Calculations on lithium thiogallate (LiGaS2) (space group R3m, rhombohedral) with GW (G0W0 from PBE) yield a theoretical E_gap of 2.14 eV. Experimentally, LiGaS2 (Pna21) has an optical gap of 4.02 eV (at 80 K, from a Tauc plot of absorption, on a single crystal).